Simulation summary

- AlSi23C23N (Pm): DFT-r2SCAN mean atomic volume 10.3 Å3/atom
- NaTi5O4 (R-3m): r2SCAN+rVV10 shear modulus G 103 GPa, E 255 GPa
- Al₂GeO₅ (C2/c, monoclinic), interstitial chlorine atom (Clᵢ): r2SCAN, against HSE06's band edges position of the defect's donor level below E_CBM 2.27 eV, acceptor ionization energy 3.91 eV, deepest defect level measured from the nearest band edge 2.27 eV
- Ge₂Te₆VY (Fdd2, orthorhombic): DFT-r2SCAN largest local moment 1.97 μB, μ_0M 0.00 T, magnitude of the spin polarisation P at the Fermi energy 0.00 %, energy change from FM to the most stable non-FM ordering -6 meV per magnetic atom
- Rb8Hg2Al5VTe16 (P-42m), interstitial Cu: r2SCAN+rVV10 interstitial copper binding energy -0.04 eV, ΔV on adding one Cu atom 5.7 Å3, Cu-induced change in net cell magnetic moment (one atom added) 1 μB
- ordered GaSe₀.₂₅S₀.₇₅ (P3̄m1, trigonal): the study of doping limits (r2SCAN+rVV10, against HSE06's band edges) p-type pinning level E_pin − E_VBM -0.62 eV
- BiCl₄I (C2/c, monoclinic): DFT-HSE06 calculated energy gap 3.11 eV
- (230)-oriented BeCd₂Te₄Zn surface (Pc, monoclinic): DFT-PBEsol E_surf 0.29 J/m^2
- (101̄)-oriented Mg₃Sc₄Si₂ surface (P2/m, monoclinic): DFT-r2SCAN E_vac − E_F 3.49 eV
- Rb₄S₇Sc₁₄Se₁₄ (R3, rhombohedral): DFT-r2SCAN mean atomic volume 25.7 Å3/atom
- Cs₃N₁₆Ti₁₂ (R3̄m, rhombohedral): DFT-r2SCAN magnetization M 0.00 μB/atom
- Hg₅Li₁₀PbSn₄Te₂₀ (I4̄, tetragonal): r2SCAN+rVV10 density 5.52 g cm⁻³, formation energy ΔE_cp relative to the most competing phases 31 meV per atom, cohesive energy of the solid 2.71 eV atom⁻¹
- B₁₂BeH₁₂ (R3̄, rhombohedral): r2SCAN+rVV10 self-trapping energy E_ST of a hole 0.34 eV, hole polaron level above the VBM 1.14 eV
- ferroelectric LiO₃Ta: r2SCAN+rVV10, averaged at 300 K average hole effective mass 2.96 m_e
- Zr4NbMo12SbO48 (P3): r2SCAN+rVV10 magnetization M 0.00 μB/atom
- BaNiAs2O7 (P21/c), (100) surface, on: cation: r2SCAN+U adsorption energy E_ads of CO on a surface metal or metalloid cation -0.51 eV, adsorption energy E_ads of H₂O on a surface metal or metalloid cation -0.97 eV, adsorption energy difference (CO minus H₂O) at a metal or metalloid cation site 0.47 eV
- (001)-oriented CaIrSi surface (P4/nmm, tetragonal): DFT-PBEsol E_vac − E_F 2.51 eV
- Cl₃RbSr (Pnma, orthorhombic): DFT-r2SCAN magnetization M 0.00 μB/atom
- (010)-oriented In₄Se₃ surface (Pnnm, orthorhombic): r2SCAN+rVV10 E_surf 0.38 J/m^2
- kappa-Ga2O3 (Pna21): DFT-HSE06 calculated energy gap 4.28 eV; vs expt.: band gap = 4.9 eV (κ)
- ordered In₀.₂₅Ga₀.₇₅N (Pmn2₁, orthorhombic): DD-RSH-CAM with spin-orbit coupling calculated energy gap 2.64 eV; vs expt.: In0.25Ga0.75N (alloy, P63mc): band gap = 2.55 eV (film, 105 nm, 295 K, optical transmission)
- (100)-oriented La₃O₆Ti surface (Cmc2₁, orthorhombic): r2SCAN+U+rVV10 E_surf 1.11 J/m^2
- monoclinic Li₂MnO₃: r2SCAN+rVV10 shear modulus G 95 GPa, E 229 GPa
- Co4GeC13O13 (P-1), B on C's site: r2SCAN+rVV10, against HSE06's band edges deepest defect level measured from the nearest band edge 1.25 eV, position of the defect's donor level below E_CBM 2.87 eV, acceptor ionization energy 1.25 eV, classical energy barrier to non-radiative capture at the defect 1.58 eV, acceptor-related photoluminescence band maximum ħω_max 1.55 eV